[optB88-vdW] PbCdAsSb [#9]: near-Fermi-level density of states (DOS, window half-width ≈ 0.2 eV) = 0.117 states/eV per atom
[DFT-PBEsol] Zr2V [#191]: near-Fermi-level density of states (DOS, window half-width ≈ 0.2 eV) = 0.893 states/eV per atom, Fermi-surface average of v_F = 3.262 10⁵ m/s, spin polarization around the Fermi energy = 22.64 %, modulus of rigidity (Hill average) = 41.19 GPa, Young's modulus E in the Hill approximation = 109.9 GPa, elastic stiffness c11 = 191.8 GPa
[optB88-vdW] InWTi2 [#123]: near-Fermi-level density of states (DOS, window half-width ≈ 0.2 eV) = 0.696 states/eV per atom, Fermi-surface average of v_F = 3.197 10⁵ m/s
[MS0] Sc3Se2S [#71], +2% [001] uniaxial strain, lateral dimensions fixed: near-Fermi-level density of states (DOS, window half-width ≈ 0.2 eV) = 0.515 states/eV per atom, strain energy = 2.584 meV/atom, uniaxial stress σ (positive in tension) = 2.750 GPa
[DFT-PBEsol] Sc3B4 [Immm]: near-Fermi-level density of states (DOS, window half-width ≈ 0.2 eV) = 0.560 states/eV per atom, modulus of rigidity (Hill average) = 120.2 GPa, Young's modulus E in the Hill approximation = 278.2 GPa, ν_H = 0.158, isotropic aggregate V_P = 9.036 km s⁻¹, S-wave velocity of the polycrystalline material = 5.761 km s⁻¹
[optB88-vdW] Pt2NbCd [#123]: near-Fermi-level density of states (DOS, window half-width ≈ 0.2 eV) = 0.432 states/eV per atom
[DFT (LDA)] Cu2LiAu [#123]: near-Fermi-level density of states (DOS, window half-width ≈ 0.2 eV) = 0.274 states/eV per atom, Fermi-surface average of v_F = 8.250 10⁵ m/s
[HSE03] Ga2ZnLa [#166], fixed LaAuGa2 cell: near-Fermi-level density of states (DOS, window half-width ≈ 0.2 eV) = 0.336 states/eV per atom, Fermi-surface average of v_F = 6.248 10⁵ m/s
[OFR2] MnSrGe [#129], ε_[001] = +2%, uniaxial: near-Fermi-level density of states (DOS, window half-width ≈ 0.2 eV) = 0.594 states/eV per atom, spin polarization around the Fermi energy = -39.68 %, maximum spin magnetic moment on a single atom = 2.502 μB [experiment: unstrained MnSrGe (P4/nmm): ordered moment = 3.29 μB (powder, for Mn, neutron diffraction)]
[AM05] SrPdAl3 [I4mm]: near-Fermi-level density of states (DOS, window half-width ≈ 0.2 eV) = 0.459 states/eV per atom
[DFT-r2SCAN] MoCuF6 [#148]: near-Fermi-level density of states (DOS, window half-width ≈ 0.2 eV) = 0.534 states/eV per atom, spin polarization around the Fermi energy = 100 %, maximum spin magnetic moment on a single atom = 1.015 μB
[mBEEF] PtLi2In [P4/mmm]: near-Fermi-level density of states (DOS, window half-width ≈ 0.2 eV) = 0.316 states/eV per atom, Fermi-surface average of v_F = 8.655 10⁵ m/s
[DFT-PBEsol] Ta2ZrNbGe2 [#107]: near-Fermi-level density of states (DOS, window half-width ≈ 0.2 eV) = 0.381 states/eV per atom, modulus of rigidity (Hill average) = 68.58 GPa, Young's modulus E in the Hill approximation = 181.9 GPa, elastic stiffness c11 = 223.5 GPa, elastic stiffness c12 = 182.3 GPa, elastic stiffness c13 = 104.4 GPa
[r²SCAN+SOC] PdSbAs [Pmn21], +0.8% biaxial strain in the (001) plane: near-Fermi-level density of states (DOS, window half-width ≈ 0.2 eV) = 0.362 states/eV per atom, strain energy = 1.666 meV/atom, ⟨σ_∥⟩ (tension positive) = 1.560 GPa
[optB86b-vdW] GaIn2As2Sb [#156], ε_[0001] = -0.8%, uniaxial: near-Fermi-level density of states (DOS, window half-width ≈ 0.2 eV) = 0.070 states/eV per atom
[DFT-HSE06] CaRhSi3 [I4mm], on the lattice of CaRhGe3: near-Fermi-level density of states (DOS, window half-width ≈ 0.2 eV) = 0.317 states/eV per atom